First-principles data

crystal  symmetry  system  experiment  method  result
D03 NdMg₃  -  -  volume = 25.23 Å³/atom (diffraction)  DFT-r2SCAN  mean atomic volume 25.4 Å³/atom
BaPa₂O₆  R3̄m, no. 166  -  -  DFT-r2SCAN  magnetization M 0.00 Bohr magnetons per atom
K₃CoF₆  I4/m, no. 87  without spin polarization  -  r2SCAN+U  heat of formation -2.73 eV/atom
fluorite-type BaCl₂  -  -  -  DFT-PBE  magnetization M 0.00 Bohr magnetons per atom
Pb2EuSbO6  R-3  -  -  DFT-PBEsol  PBEsol band gap excluding f states (at the Hubbard-I valence) 2.7 eV
BaCa2(O2)3  P63/mcm  -  -  DFT-r2SCAN  mass per unit volume 3.68 g/cm^3; decomposition energy ΔEd (compound minus competing phases) 150 meV/atom; cohesion energy 4.57 eV/atom
PN2H  C2  -  -  DFT-r2SCAN  magnetization M 0.00 Bohr magnetons per atom
KInTe2  I4/mcm  -  -  r2SCAN, on the structure from r2SCAN+rVV10, of the electrons alone  r2SCAN refractive index 2.621; r2SCAN birefringence 0.459